DFT results

Q: What does DFT (PBEsol) give for Cu substituting for Pt (Cu_Pt) in orthorhombic IrPt (Pmmn) (1 in every 16 substituted)?
A: The lattice parameter a is 2.741 angstrom, the length of lattice vector b is 3.851 angstrom, the lattice constant c is 5.475 angstrom, the mean dopant–neighbour distance over the 12 closest atoms is 2.718 angstrom and the ΔV_atom/V_atom is -0.637 %.

Task: estimate the DFT (r2SCAN) result for Al substituting for Si (Al_Si) (site 3 of 3) in trigonal C4MoSi3 (P3m1) (1 in every 12 substituted).
Answer: lattice parameter a 3.119 angstrom, lattice constant c 10.54 angstrom, mean dopant–neighbour distance over the 4 closest atoms 1.987 angstrom and ΔV_atom/V_atom 0.932 %

Q: What does DFT (PBEsol) give for F substituting for O (F_O) (site 6 of 6) in tetragonal ordered W0.75Mo0.25O3 (P4) (1 in every 24 substituted)?
A: The lattice parameter a is 5.339 angstrom, the lattice constant c is 7.791 angstrom, the average distance from the dopant atom to the nearest neighboring atom is 2.034 angstrom and the ΔV_atom/V_atom is 2.623 %.

Q: What does PBE+D3(BJ) give for Sb substituting for Cd in CdCl2 (R-3m) (14.3% Sb)?
A: The lattice parameter a is 3.959 angstrom, the lattice constant c is 17.07 angstrom, the mean dopant–neighbour distance over the 6 closest atoms is 2.838 angstrom and the ΔV_atom/V_atom is 2.956 %.

Q: What does DFT (PBE) give for tetragonal AuLi2NiO4 (I-4m2)?
A: The lattice parameter a is 4.315 angstrom, the lattice constant c is 8.469 angstrom, the density is 7.025 g/cm³, the mean nearest-neighbour distance is 2.026 angstrom and the shortest interatomic distance d_min is 1.898 angstrom.

Q: What does DFT (PBE) give for trigonal CNNbTa (P3m1)?
A: The lattice parameter a is 3.035 angstrom and the lattice constant c is 5.499 angstrom.

Q: What does DFT (PBE) give for hexagonal CaGa2P2 (P63/mmc)?
A: The lattice parameter a is 3.871 angstrom and the lattice constant c is 16.54 angstrom.
Measurements on it find a = 3.824, c = 16.393 Å (hexagonal, single crystal, 200 K).

Task: estimate the DFT (r2SCAN) result for In substituting for Al (next to 8 Al, 2 Ti and 2 W) in TiWAl6 (C2/m) (1 in 18).
Answer: lattice parameter a 9.260 angstrom, length of lattice vector b 3.806 angstrom, lattice constant c 7.683 angstrom, mean dopant–neighbour distance over the 12 closest atoms 2.844 angstrom and ΔV_atom/V_atom 2.069 %

Task: estimate the rVV10 result for Mn substituting for Cr in rhombohedral CrCl3 (R-3) (1 in 8).
Answer: lattice parameter a 5.975 angstrom, lattice constant c 17.14 angstrom, mean dopant–neighbour distance over the 6 closest atoms 2.328 angstrom and ΔV_atom/V_atom -0.505 %

Task: estimate the DFT (r2SCAN) result for O substituting for N (O_N) in hexagonal FH4N (P63mc) (1 in every 6 substituted).
Answer: lattice parameter a 4.416 angstrom, lattice constant c 7.217 angstrom, mean dopant–neighbour distance over the 4 closest atoms 1.158 angstrom and ΔV_atom/V_atom 1.352 %

Q: What does DFT (PBEsol) give for Au substituting for Pt (Au_Pt) (next to 2 Pd, 2 Pt and 6 Si) in monoclinic NiPdPt2Si4 (Pm) (doped with 25% gold)?
A: The lattice parameter a is 5.455 angstrom, the length of lattice vector b is 3.533 angstrom, the lattice constant c is 5.921 angstrom, the mean dopant–neighbour distance over the 10 closest atoms is 2.705 angstrom and the ΔV_atom/V_atom is 1.413 %.

Q: What does DFT (r2SCAN) give for Ga substituting for Si (Ga_Si) (site 2 of 2) in tetragonal O8ScSi2Ta (I-4m2) (1 in every 6 substituted)?
A: The lattice parameter a is 6.504 angstrom, the lattice constant c is 6.016 angstrom, the mean dopant–neighbour distance over the 4 closest atoms is 1.796 angstrom and the ΔV_atom/V_atom is 1.989 %.

Task: estimate the DFT (PBEsol) result for rhombohedral ordered Mg0.25Cd0.75Te (R3m).
Answer: lattice parameter a 4.584 angstrom and lattice constant c 44.79 angstrom

Task: estimate the DFT (PBE) result for Ta substituting for Ti in FeB-type TiSi (Pnma) (6.25% Ta).
Answer: lattice parameter a 6.528 angstrom, length of lattice vector b 3.654 angstrom, lattice constant c 5.012 angstrom, mean dopant–neighbour distance over the 7 closest atoms 2.653 angstrom and ΔV_atom/V_atom 0.126 %

Task: estimate the DFT (PBE) result for orthorhombic AlAs2Ga2P (Imm2).
Answer: lattice parameter a 4.005 angstrom, length of lattice vector b 12.01 angstrom and lattice constant c 5.658 angstrom

Task: estimate the DFT (PBE) result for orthorhombic ordered Sn0.5Si0.5O2 (Cmmm).
Answer: lattice parameter a 6.327 angstrom, length of lattice vector b 6.503 angstrom, lattice constant c 2.979 angstrom, density 5.713 g/cm³, mean nearest-neighbour distance 1.852 angstrom and shortest interatomic distance d_min 1.773 angstrom

Q: What does DFT (r2SCAN) give for tetragonal ordered Hf0.8Zr0.2N (I4/m)?
A: The lattice parameter a is 7.157 angstrom and the lattice constant c is 4.529 angstrom.

Q: What does DFT (PBEsol) give for Nb substituting for Mo in MoN2 (P63/mmc) (1 in 8)?
A: The lattice parameter a is 2.903 angstrom, the lattice constant c is 7.733 angstrom, the mean dopant–neighbour distance over the 6 closest atoms is 2.107 angstrom and the ΔV_atom/V_atom is 0.994 %.

Q: What does DFT (PBE) give for Se substituting for P (Se_P) in monoclinic BrMg2P (Cm) (doped with 11.1% selenium, biaxially strained by -3% in the ordered crystal's own (11-20) plane)?
A: The lattice parameter a is 7.197 angstrom, the length of lattice vector b is 4.403 angstrom, the lattice constant c is 7.330 angstrom, the mean dopant–neighbour distance over the 4 closest atoms is 2.598 angstrom and the ΔV_atom/V_atom is 0.684 %.

Q: What does DFT (PBE) give for beta-diniobium nitride?
A: The lattice parameter a is 5.307 angstrom, the lattice constant c is 4.994 angstrom, the density is 8.172 g/cm³, the mean nearest-neighbour distance is 2.164 angstrom and the average distance between Nb and its 3 nearest neighbours is 2.167 angstrom.
Experimentally, Nb2N (P-31m) has a = 5.267, c = 4.987 Å. Experimentally, Nb2N (hexagonal, P63/mmc) has a density of 8.31 g/cm³ (theoretical density).

Q: What does DFT (PBEsol) give for orthorhombic O4RuTi (Cmmm)?
A: The lattice parameter a is 6.441 angstrom, the length of lattice vector b is 6.463 angstrom, the lattice constant c is 3.009 angstrom, the density is 5.646 g/cm³, the mean nearest-neighbour distance is 1.954 angstrom and the average distance between Ru and its 6 nearest neighbours is 1.958 angstrom.

Q: What does DFT (PBEsol) give for Zn substituting for Al (4-fold site) in Ni2Al5 (I4/mmm) (10% Zn)?
A: The lattice parameter a is 2.803 angstrom, the lattice constant c is 24.25 angstrom, the mean dopant–neighbour distance over the 4 closest atoms is 2.533 angstrom and the ΔV_atom/V_atom is -0.693 %.

Task: estimate the DFT (PBE) result for Fe substituting for Pt in BaPtSi (P213) (1 in 8).
Answer: lattice parameter a 6.697 angstrom, mean dopant–neighbour distance over the 3 closest atoms 2.346 angstrom and ΔV_atom/V_atom -0.417 %

Task: estimate the DFT (PBE) result for Cd substituting for Cu (Cd_Cu) in tetragonal Al4CuZn (I422) (1 in every 4 substituted).
Answer: lattice parameter a 6.222 angstrom, lattice constant c 5.063 angstrom, mean dopant–neighbour distance over the 10 closest atoms 2.775 angstrom and ΔV_atom/V_atom 4.130 %

Task: estimate the DFT (r2SCAN) result for monoclinic Al2GaPSb2 (Cm).
Answer: lattice parameter a 13.89 angstrom, length of lattice vector b 4.187 angstrom, lattice constant c 5.920 angstrom, density 4.244 g/cm³, mean nearest-neighbour distance 2.474 angstrom and average distance between Sb and its 4 nearest neighbours 2.648 angstrom

Q: What does DFT (PBEsol) give for orthorhombic Si4TaTi (F222)?
A: The lattice parameter a is 4.777 angstrom, the length of lattice vector b is 8.244 angstrom, the lattice constant c is 8.571 angstrom, the density is 6.714 g/cm³, the mean nearest-neighbour distance is 2.532 angstrom and the average distance between Ta and its 10 nearest neighbours is 2.682 angstrom.

Q: What does DFT (PBEsol) give for trigonal AlCTaTi (P-3m1)?
A: The lattice parameter a is 3.053 angstrom and the lattice constant c is 13.76 angstrom.

Q: What does DFT (r2SCAN) give for Cd substituting for Al (Cd_Al) (next to 6 Al and 6 V) in trigonal Al2C2TiV3 (P3m1) (1 in every 8 substituted)?
A: The lattice parameter a is 2.930 angstrom, the lattice constant c is 13.39 angstrom, the mean dopant–neighbour distance over the 12 closest atoms is 2.867 angstrom and the ΔV_atom/V_atom is 1.519 %.

Q: What does DFT (PBE) give for tetragonal PbSeSn4Te4 (I4mm)?
A: The lattice parameter a is 4.518 angstrom, the lattice constant c is 32.12 angstrom, the density is 6.439 g/cm³, the mean nearest-neighbour distance is 3.036 angstrom and the shortest interatomic distance d_min is 2.870 angstrom.

Q: What does PBE+D3(BJ) give for trigonal NbSSe3Ta (P3m1)?
A: The lattice parameter a is 3.395 angstrom and the lattice constant c is 24.37 angstrom.

Q: What does PBE+D3(BJ) give for trigonal MoS8WZr2 (P3m1)?
A: The lattice parameter a is 3.331 angstrom and the lattice constant c is 24.09 angstrom.

Q: What does DFT (PBE) give for rhombohedral CuGaInO4 (R3m)?
A: The lattice parameter a is 3.426 angstrom and the lattice constant c is 24.84 angstrom.